Computed values

HSE06 hybrid DFT run on AgInO8W2 (space group No. 13) finished: calculated Eg = 3.85 eV; vs experiment: AgInO8W2 (P2/c): band gap = 3.12 eV (nanostructure, UV-vis diffuse reflectance)
HSE06 hybrid DFT run on Bi2O4Sr (space group No. 135) finished: calculated Eg = 3.67 eV
r2SCAN meta-GGA run on K2N2O5 (space group No. 2) finished: calculated Eg = 2.98 eV
HSE06 hybrid DFT run on ordered AlGe0.75Si0.25Te (space group No. 166) finished: calculated Eg = 1.25 eV
HSE06 hybrid DFT run on KSb(PO4)2 (space group R-3) finished: calculated Eg = 5.22 eV
HSE06 hybrid DFT run on Ge3S2Se (space group No. 62) finished: calculated Eg = 1.59 eV
r2SCAN meta-GGA run on Al4AuCu5Ga2O12 (space group No. 10) finished: calculated Eg = 1.76 eV
HSE06 hybrid DFT run on Al2SSeSrTe2 (space group No. 160) finished: calculated Eg = 2.54 eV
HSE06 hybrid DFT run on Ac2FLa6NO10 (space group No. 10) finished: calculated Eg = 3.55 eV
HSE06 hybrid DFT run on MgSe2TeZn2 (space group No. 36) finished: calculated Eg = 2.82 eV
r2SCAN meta-GGA run on Ta3CrC4 (space group Pm-3m) finished: calculated Eg = 0.00 eV
HSE06 hybrid DFT run on GeNa2O4Zn (space group No. 7) finished: calculated Eg = 4.54 eV